CdP2 (cadmium diphosphide) in #33, at 4 GPa
functional: HSE06
volume: 22.1 A^3/atom
experimental value: CdP2 (Pna21) at ambient pressure: volume = 23.07 Å³/atom (diffraction)

ReCl6 (rhenium(VI) chloride) in #162, +2% biaxial strain in the (0001) plane, other dimensions held
functional: r²SCAN+rVV10
electronic DOS in a window of about ±0.2 eV centered on the Fermi energy: 0.514 states/eV per atom
spin polarization near the Fermi level: 99.87 %
largest atomic spin magnetic moment: 0.929 μB
E(ε) − E(0): 1.746 meV per atom
mean biaxial stress (tension positive): 0.781 GPa

Hf2MnIr2NiAl2 in #115
functional: r²SCAN
lowest zone-center optical phonon frequency (negative if imaginary): 98.05 cm⁻¹

W-Ti compound WTi8 in #139, on the lattice of WMo8
functional: HSE06
electronic DOS in a window of about ±0.2 eV centered on the Fermi energy: 1.332 states/eV per atom

Hf3S5Te in P3m1, +1.5% shear strain between [11-20] and [0001]
functional: HSE06+D3(BJ)
electronic DOS in a window of about ±0.2 eV centered on the Fermi energy: 0.147 states/eV per atom

chromium selenide (Cr3Se4) in #2
functional: TM
electronic DOS in a window of about ±0.4 eV centered on the Fermi energy: 0.450 states/eV per atom
largest atomic spin magnetic moment: 2.998 μB
experimental value: Cr3Se4 (C2/m): ordered moment = 3 μB (for Cr, 4.2 K, Cr II site)

CsBrF6 (cesium hexafluorobromate(V)) in #166, +3% uniaxial strain along [0001]
functional: DD-PBE0
calculated band gap: 7.71 eV

CaPbHgO2Cl2 in #8
functional: r²SCAN
volume: 20.9 A^3/atom

InAl5As5Sb in #8, +1.6% uniaxial strain along [010], other dimensions held
functional: PBEsol+D3
calculated band gap: 1.05 eV

CaTeO3 (calcium tellurite) in #14, on the lattice of SrTeO3
functional: PBEsol
electron effective mass: 1.36 m_0

ZnSc2GeO6 in #123
functional: MACE-MPA-0 (machine-learned potential)
ΔHf: -2.00 eV/atom

NaAg3HfTe4 in P-43m
functional: HSE06
volume: 33.1 A^3/atom

Pt3SeS3Te2 in #156
functional: HSE06+D3(BJ)
electronic DOS in a window of about ±0.2 eV centered on the Fermi energy: 0.107 states/eV per atom

Ag-Cu-In compound AgCuIn2 in #187
functional: PBEsol
volume: 18.7 A^3/atom

Co-Ni compound CoNi3 in #139
functional: PBEsol
ΔHf: 0.01 eV/atom

Mg2Lu2Pt3 in R-3m
functional: PET-OMat-S (machine-learned potential)
lowest zone-center optical phonon frequency (negative if imaginary): 57.12 cm⁻¹